Computed values

- CaMnFeP2 (space group I-4m2), (101) surface, ending in Ca over Fe: DFT (r2SCAN) work function 2.56 eV
- half-Heusler ScNiBi, C_Bi, optimal growth conditions for forming the defect: r2SCAN with HSE06 band edges formation energy with Fermi level in mid gap 3.97 eV
- orthorhombic perovskite lanthanum gallate, (001) slab, terminated by 2 O over O: DFT (r2SCAN) outer atoms move out from slab middle (O) -0.29 Å
- Gd2SiCl2 (space group P-3m1): hybrid DFT (HSE06) calculated layer band gap 0.40 eV
- orthorhombic iron disilicide, (001) slab, terminated by Fe over 2 Si: DFT (r2SCAN) work function 4.93 eV [lab value: FeSi2 (Cmce): work function = 4.7 eV (film, ultraviolet photoelectron spectroscopy)]
- zinc-blende ZnS (space group F-43m), Al on Zn's site next to a vacancy of Zn: hybrid DFT (HSE06) net spin moment (charge -1) 0 μB
- Cu2CdSnSe3S (space group #8), Mg_Cu, optimal growth conditions for forming the defect: r2SCAN with HSE06 band edges formation energy with Fermi level at valence band top (charge +1) 0.03 eV, formation energy with Fermi level at valence band top (charge 0) 0.76 eV
- ScNi2Al (space group #225), (100) slab, terminated by a half-occupied layer of Ni over ScAl: DFT (r2SCAN) work function 4.26 eV